Computed values

Task: estimate the SevenNet-0 (machine-learned potential) result for Sc2YAlO6 (space group P-6m2).
Answer: volume 12.6 Å^3/atom

Q: What does PBEsol give for NbWMo5 (space group Fmm2) (-0.8% uniaxial strain along [001])?
A: The volume is 15.6 Å^3/atom.

Task: estimate the rSCAN result for W2As3 (space group C2/m).
Answer: volume 17.4 Å^3/atom

Q: What does Stillinger-Weber (force field) give for rhombohedral CdZn₃S₂Se₂ (space group R3m)?
A: The volume is 22.5 Å^3/atom.

Task: estimate the LDA result for tetragonal SiSn (space group I4̄m2).
Answer: volume 20.6 Å^3/atom

Q: What does PET-OMAD-S (machine-learned potential) give for tetragonal MoAl₂ (space group I4₁/amd)?
A: The volume is 14.8 Å^3/atom.

Task: estimate the MACE-MPA-0 (machine-learned potential) result for rhombohedral CsNbO₃ (space group R3m).
Answer: volume 16.0 Å^3/atom
As measured, CsNbO3 (P21/c) has a volume of 18.67 Å³/atom (diffraction).

Q: What does PBE+D3(BJ) give for NbMo2ReS8 (space group P-6m2)?
A: The volume is 17.6 Å^3/atom.

Q: What does PET-OMAD-S+D3(BJ) (machine-learned potential) give for anatase-type ZrO₂?
A: The volume is 14.0 Å^3/atom.
Experiment gives ZrO2 (P21/c) a volume of 11.88 Å³/atom (diffraction).

Q: What does vdW-DF-C09 give for monoclinic Hf₂GeSiO₈ (space group C2/m)?
A: The volume is 10.7 Å^3/atom.

Q: What does r2SCAN give for monoclinic Pb₂SSe (space group C2/m) ((001) biaxial strain, ε = +3%)?
A: The volume is 29.1 Å^3/atom.

Task: estimate the Stillinger-Weber (force field) result for cubic Hg₄Se₃S (space group P4̄3m) ((001) biaxial strain, ε = +1.2%).
Answer: volume 27.6 Å^3/atom